Calculated properties

When TiCrN (P4/nmm, no. 129) is calculated with optB86b-vdW, the V/N is 10.3 Å^3/atom.

When LiSr$_{2}$NSe (P4/mmm, no. 123) is calculated with r2SCAN-L, the V/N is 21.5 Å^3/atom.

When Y$_{2}$Sc$_{2}$CSb$_{2}$ (I4/mmm, no. 139) is calculated with rVV10, the V/N is 23.0 Å^3/atom.

We ran r2SCAN+SOC on ordered InP$_{0.5}$Sb$_{0.5}$ (P3m1, no. 156) and found that its V/N is 30.3 Å^3/atom.

We ran DFT-PBEsol on CaAs$_{2}$O$_{6}$ (P-31m, no. 162) and found that its V/N is 11.5 Å^3/atom.

We ran PET-OMAD-S (machine-learned potential) on ordered Hg$_{0.5}$Cd$_{0.5}$Se$_{0.25}$Te$_{0.75}$ (Fmm2, no. 42) and found that its V/N is 32.9 Å^3/atom.

We ran DFT-PBEsol on NbAu$_{2}$ (Cmcm, no. 63) and found that its V/N is 16.9 Å^3/atom. In the lab, NbAu2 (P6/mmm) shows a volume of 16.89 Å³/atom (diffraction).

When Na$_{2}$ZrBr$_{6}$ (Fm-3m, no. 225) is calculated with r2SCAN+D3(BJ), the V/N is 31.3 Å^3/atom.

When PI$_{3}$ (phosphorus triiodide) (P-1, no. 2) is calculated with rVV10, the V/N is 41.9 Å^3/atom.

When Sr$_{2}$PbS$_{4}$ (P2$_{1}$/m, no. 11) is calculated with DFT-r2SCAN, the V/N is 28.0 Å^3/atom.

When LiZn2GaPb (I-4m2) is calculated with DFT-HSE06, the V/N is 21.8 Å^3/atom.

When 4Hb-TaS2 (P63/mmc) (+1% biaxial strain in the (0001) plane) is calculated with HSE06+D3(BJ), the V/N is 18.1 Å^3/atom. Experimentally, unstrained TaS2 (Fmm2) has a volume of 35.06 Å³/atom (diffraction).